Formula; Symmetry; System; Method; Remark; Result; expt.
2H-tungsten disulphide; P6_3/mmc, #194; nanosheet, 2L; GGA-PBEsol; -; CBM depth below vacuum 3.98 eV; WS2 (R3m): electron affinity 3.62 eV (film, 1 layer, inverse photoemission with UPS)
ordered Hf0.6Ti0.4N; C2/m, #12; P(N) (site 1 of 3), 1 of 15 replaced; r²SCAN; -; mean density of states in a window of roughly ±0.4 eV centred on EF 0.380 states/eV per atom; -
PbGeC2; P-4m2, #115; V(Pb) (q = 0), 32-atom supercell, elemental reference states; r²SCAN; doubtful: it includes the strain energy of another functional's geometry; energy of formation 4.01 eV; -
ScSb3Se2Te4; Pm; -; PET-MAD-S 1.6+D3(BJ) (machine-learned potential); without LO-TO splitting; ω_max(Γ) 230 cm-1; -
ordered In0.5Ga0.5S0.5Se0.5; P3m1, #156; In(i) (q = 0), calculated in a cell of 32 atoms; PBE+D3(BJ); -; maximum host-atom displacement Δr_max 0.433 Å; -
SiCO4 (110); C222_1, #20; film 9.0 angstroms in thickness; PBE+D3; doubtful: it includes the strain energy of another functional's geometry; surface energy σ -0.01 J/m^2; -
Sn3CuZr5; P6_3/mcm, #193; -; GGA-PBE; -; "a-axis lattice constant 8.672 Å; lattice constant c 5.889 Å"; a = 8.6, c = 5.868 Å (X-ray diffraction)
emplectite BiCuS2 (100); -; film 9.2 angstroms in thickness; GGA-PBEsol; -; surface energy σ 0.40 J/m^2; -
Nb2AsP; Imm2; Si substituting for P, 11.1% Si; rev-vdW-DF2; -; mean density of states in a window of roughly ±0.4 eV centred on EF 0.343 states/eV per atom; -
BiScO2Te; Fmm2, #42; -2% biaxial strain in the (110) plane, indexed on the ordered cell; GGA-PBEsol; -; "theoretical largest gap near EF 0.786 eV; theoretical gap between the highest occupied and lowest unoccupied levels 0.786 eV"; -
WMoGe2Si2; Amm2; Hf substituting for W, 16.7% Hf; optB88-vdW; -; mean density of states in a window of roughly ±0.4 eV centred on EF 0.263 states/eV per atom; -
α-SnO; P4/nmm; sheet, 1 layer; vdW-DF-cx; -; CBM depth below vacuum 2.18 eV; SnO (P4/nmm): electron affinity 3.8 eV (printed film about 4 nm thick, UPS)
TiWGe2Si2; F222; (110) surface, 6.2 Å film; r²SCAN; -; workfunction 4.45 eV; -
stishovite (silicon dioxide); P4_2/mnm, #136; (100) face, film 16.9 angstroms in thickness; PBE0@PBE; -; theoretical Eg (direct) 7.272 eV; bulk SiO2 (P42/mnm): optical gap 8.75 eV (single crystal, 290 K, optical absorption threshold)
ordered Zr0.75Ti0.25O2; I-42m, #121; -; r²SCAN; -; energy of mixing ΔE_mix (reference states: ZrO2 and TiO2, both in space group P42/nmc) -28.44 meV atom⁻¹; -
orthorhombic perovskite lanthanum scandate (001); -; film 11.4 angstroms in thickness; GGA-PBE; -; CBM depth below vacuum 1.85 eV; -